DFT results

compound, symmetry, functional, remark, result, experimental value
C15 ytterbium dialuminide, -, r2SCANh, -, lattice constant a 7.872 Å, a = 7.884 Å (powder XRD)
monoclinic zinc diarsenide, -, vdW-DF2, -, lattice constant a 9.714 Å; lattice constant b 8.029 Å; lattice constant c 8.409 Å; cell angle β 102.52 degrees, "a = 9.287, b = 7.691, c = 8.01 Å (X-ray diffraction, on the paper's own axes)"
1T-zirconium disulfide, -, revTPSS, it relaxed far from the starting structure, lattice constant a 3.662 Å; lattice constant c 7.569 Å, "a = 3.662, c = 5.813 Å (octahedral coordination)"
tetraberyllium boride, P4/nmm, r2SCAN0, -, lattice constant a 3.339 Å; lattice constant c 7.011 Å, "a = 3.38, c = 7.06 Å (295 K)"
rock-salt lead selenide, -, optB86b-vdW, -, lattice constant a 6.154 Å, "a = 6.14 Å (powder, X-ray diffraction)"
body-centered cubic lithium metal, -, r²SCAN, -, lattice constant a 3.479 Å, "a = 3.5 Å (bcc, 298 K)"
rhombohedral Bi2Te3, R-3m, vdW-DF3-opt2, -, lattice constant a 4.417 Å; lattice constant c 31.010 Å, "a = 4.384, c = 30.45 Å (rhombohedral, X-ray powder diffraction)"
zircon-type yttrium arsenate, -, optB86b-vdW, -, lattice constant a 7.073 Å; lattice constant c 6.319 Å, "a = 7.039, c = 6.272 Å (chernovite, single crystal)"
rock-salt europium telluride, -, PBE+D3, -, lattice constant a 6.421 Å, "a = 6.6 Å (NaCl type, 298 K)"
zinc arsenide, P42/nmc, LAK, -, lattice constant a 8.471 Å; lattice constant c 11.937 Å, "a = 8.33, c = 11.78 Å"
CuRbS3Zr, Cmcm, revTPSS, -, lattice constant a 3.745 Å; lattice constant b 14.874 Å; lattice constant c 9.749 Å, "a = 3.76 Å (single crystal, 293 K, single-crystal X-ray diffraction, on the paper's own axes)"
demicheleite-(Br) (bismuth sulfobromide), Pnma, AM05, it relaxed far from the starting structure, lattice constant a 8.025 Å; lattice constant b 4.001 Å; lattice constant c 11.523 Å, "a = 8.155, b = 4.064, c = 9.86 Å (powder X-ray diffraction, on the paper's own axes)"
zircon (ZrSiO4), -, PBE, -, lattice constant a 6.678 Å, "a = 6.59, c = 5.99 Å (zircon)"
skutterudite CeP12Ru4, -, B3LYP, -, lattice constant a 8.152 Å, a = 8.038 Å (X-ray diffraction)
zircon-type terbium vanadate, -, optB86b-vdW, -, lattice constant a 7.166 Å; lattice constant c 6.299 Å, "a = 7.183, c = 6.331 Å (tetragonal zircon, diffraction)"
cubic CsPbCl3, Pm-3m, r²SCAN, -, lattice constant a 5.680 Å, a = 5.605 Å (cubic)
barium magnesium niobate, P-3m1, r2SCAN+D3, -, lattice constant a 5.765 Å; lattice constant c 7.076 Å, "a = 5.77, c = 7.08 Å (hexagonal perovskite, ceramic, X-ray diffraction)"
2H-molybdenum diselenide, P63/mmc, SCAN, -, lattice constant a 3.302 Å; lattice constant c 13.512 Å, a = 3.29 Å
enargite-type copper thiophosphate, -, vdW-DF-cx, -, lattice constant a 7.195 Å; lattice constant b 6.272 Å; lattice constant c 6.031 Å, "a = 7.289, b = 6.334, c = 6.083 Å (single crystal, 296 K, single-crystal XRD, on the paper's own axes)"
chalcopyrite CuGaS2, I-42d, AM05, -, lattice constant a 5.292 Å; lattice constant c 10.504 Å, "a = 5.347, c = 10.474 Å (chalcopyrite, 298 K)"
lanthanum oxysulfate, C2/c, revPBE, -, lattice constant a 14.604 Å; lattice constant b 4.361 Å; lattice constant c 8.542 Å; cell angle β 107.18 degrees, "a = 14.349, b = 4.285, c = 8.386 Å (powder, neutron and X-ray diffraction, on the paper's own axes)"
sillenite bismuth silicon oxide, -, AM05, -, lattice constant a 10.132 Å, "a = 10.104 Å (sillenite, single crystal)"
CuAl2-type iron digermanide, -, LAK, -, lattice constant a 6.052 Å; lattice constant c 4.996 Å, "a = 5.908, c = 4.957 Å (C16)"
L12 Rh3Sc, -, HSE06, -, lattice constant a 3.885 Å, a = 3.9 Å (diffraction)
BaV2O6·H2O, P212121, PBEsol, -, lattice constant a 7.334 Å; lattice constant b 8.940 Å; lattice constant c 9.869 Å, -
wurtzite indium nitride, P63mc, rev-vdW-DF2, -, lattice constant a 3.559 Å; lattice constant c 5.760 Å, "a = 3.533, c = 5.693 Å (300 K)"
antifluorite rubidium sulfide, -, BEEF-vdW, -, lattice constant a 7.904 Å, a = 7.65 Å
huntite-type gadolinium iron borate, -, r2SCAN+rVV10, -, lattice constant a 9.557 Å; lattice constant c 7.542 Å, "a = 9.52, c = 7.544 Å (297 K, diffraction)"
KEuSiS4, P21, PBE, -, lattice constant a 6.625 Å; lattice constant b 6.705 Å; lattice constant c 8.766 Å, -
Cs2HgS8Sn3, P212121, PBE0, -, lattice constant a 7.833 Å; lattice constant b 13.408 Å; lattice constant c 18.103 Å, "a = 7.667, b = 12.341, c = 17.901 Å (293 K, diffraction, on the paper's own axes)"
PRbSe6, Pca21, HSE06, -, lattice constant a 12.146 Å; lattice constant b 7.124 Å; lattice constant c 11.753 Å, "a = 11.776, b = 6.858, c = 11.46 Å (293 K, diffraction, on the paper's own axes)"
C16 NiZr2, I4/mcm, vdW-DF2, -, lattice constant a 6.612 Å; lattice constant c 5.383 Å, "a = 6.49, c = 5.27 Å (CuAl2 type)"